orthorhombic cadmium lead magnesium oxide CdPbMg2O4 (space group #25); rev-vdW-DF2 (remark: doubtful); hole conductivity effective mass (directional harmonic mean) 2.019 m_0
δ-gallium monoselenide (space group #186), +3.6% shear strain between [11-20] and [0001]; rev-vdW-DF2; hole conductivity effective mass (directional harmonic mean) 0.191 m_0; ΔE vs. the undeformed cell 0.870 meV per atom; shearing stress 0.310 GPa [measured: GaSe (P63mc): hole mass 1.17 m_e (film, 3 layers, in the basal plane, room-temperature ARPES)]
KGaBr6 (space group P1), -3% uniaxial strain along [001]; GGA-PBEsol (remark: doubtful); hole conductivity effective mass (directional harmonic mean) 2.450 m_0
monoclinic C6H6S6 (space group #14), at 1.5 GPa; vdW-DF-cx; hole conductivity effective mass (directional harmonic mean) 4.350 m_0
tetragonal CdCs2GeTe4 (space group #121); r²SCAN; hole conductivity effective mass (directional harmonic mean) 0.575 m_0
orthorhombic AuC2N3 (space group #63); HSE06+D3(BJ) (remark: doubtful); hole conductivity effective mass (directional harmonic mean) 0.663 m_0
Hf2N2O (space group C2/m); r²SCAN; hole conductivity effective mass (directional harmonic mean) 0.946 m_0
HfPt2S2Se4 (space group Cm); TASK; hole conductivity effective mass (directional harmonic mean) 1.280 m_0